DFT results

compound  symmetry  system  measured  functional  remark  result
MnP-type FeAs  Pnma, No. 62  -  bulk modulus 113.5 GPa (orthorhombic MnP-type, powder, 300 K, x-ray diffraction in diamond anvil cell)  r2SCAN  -  bulk elastic modulus 95 GPa
CaAl2Si2-type BaCd2As2  -  -  -  r2SCAN+rVV10  -  formation enthalpy -0.80 eV per atom
FeCo3Ni3  P63/m  -  -  r2SCAN  -  formation enthalpy -0.05 eV per atom
titanium tantalum carbide TiTa5C6  C2/m, No. 12  -  -  r2SCAN  -  bulk elastic modulus 327 GPa
lithium bismuth chloride LiBiCl4  Cmmm, No. 65  -  -  r2SCAN+rVV10  -  crystal density 3.84 g/cc; formation energy with respect to competing phases 42 meV per atom; cohesive energy per atom 3.06 eV per atom
sodium indium tungsten oxide NaInW2O8  P2/c, No. 13  -  volume 12.27 Å³/atom (diffraction)  r2SCAN  -  cell volume per atom 12.3 A^3/atom
Sr2SiS4(10-1) slab  P21/m, No. 11  -  -  r2SCAN  -  surface energy σ 0.32 J m-2
Ca3SbN  Pm-3m  -  -  r2SCAN  -  formation enthalpy -1.30 eV per atom
Bi4Au3O12  Im-3  -  -  r2SCAN  -  cell volume per atom 14.9 A^3/atom
hafnium tungsten oxide HfWO4  Cmmm, No. 65  -  -  r2SCAN  -  computed electronic band gap 0.00 eV
silver iron fluoride AgFeF5  C2/c, No. 15  -  -  r2SCANh  -  maximum on-site magnetic moment 4.01 Bohr magnetons; μ_0M 0.00 T; magnetic energy difference ΔE = E_other − E_FM (lowest-energy other order) -135 meV per magnetic atom
AgCdInS3  Cm  -  -  r2SCAN+rVV10  -  magnetic moment per atom 0.00 Bohr magnetons per atom
HfTe4  P4/mcc  -  -  the RPA on the bulk modulus (on r2SCAN's orbitals)  -  random phase approximation (RPA) bulk modulus B 35 GPa
In3GaP4  P-43m  -  In0.75Ga0.25P (P63mc): band gap 1.6 eV (nanostructure, 10 K, photoluminescence assigned to band-to-band emission)  HSE06  -  computed minimum direct band gap 1.64 eV; computed E_g^SOC 1.61 eV
mercury cadmium telluride HgCd4Te5  R3m, No. 160  -  -  HSE06+D3  -  formation enthalpy -0.41 eV per atom
titanium tin oxide TiSn9O20  C2/m, No. 12  -  -  a photovoltaic cell's simulation (drift-diffusion, with HSE06's gap and AMSET on r2SCAN's bands)  -  laser power converter efficiency at a wavelength of 405 nm 0.00 %
pyrite-type CuS2  -  -  density 4.24 g/cm³ (pyrite type)  r2SCAN  -  crystal density 4.38 g/cc; formation energy with respect to competing phases 10 meV per atom; cohesive energy per atom 3.45 eV per atom; density of states at the Fermi level 0.48 per eV per atom
Bi2O2(SO3)  P1  (101) surface  -  r2SCAN  may be polar  surface energy σ 0.57 J m-2
γ′-Fe4N  Pm-3m  -  -  PBEsol+DMFT at 600 K with a fixed double counting, paramagnetic  -  paramagnetic DMFT band gap 0.0 eV; max. local √⟨m_z²⟩ (DMFT) 2.90 Bohr magnetons; maximum persistent local magnetic moment along one axis in the paramagnetic state (DMFT) 2.72 Bohr magnetons
Mn-Co-Sn compound Mn2CoSn  Imm2, No. 44  (103) facet  -  r2SCAN  -  surface energy σ 1.12 J m-2
Y2P4O13  C2221  -  -  r2SCAN  -  crystal density 3.23 g/cc; formation energy with respect to competing phases 7 meV per atom; cohesive energy per atom 6.00 eV per atom
sodium copper oxide Na2CuO2  Cmc21, No. 36  -  -  r2SCAN  -  magnetic moment per atom 0.00 Bohr magnetons per atom
HfCoGa5  P4/mmm  -  -  r2SCAN  -  magnetic moment per atom 0.00 Bohr magnetons per atom
manganese gallium oxide MnGa4O8  C2/m, No. 12  -  -  r2SCAN  -  crystal density 5.44 g/cc; formation energy with respect to competing phases 8 meV per atom; cohesive energy per atom 4.93 eV per atom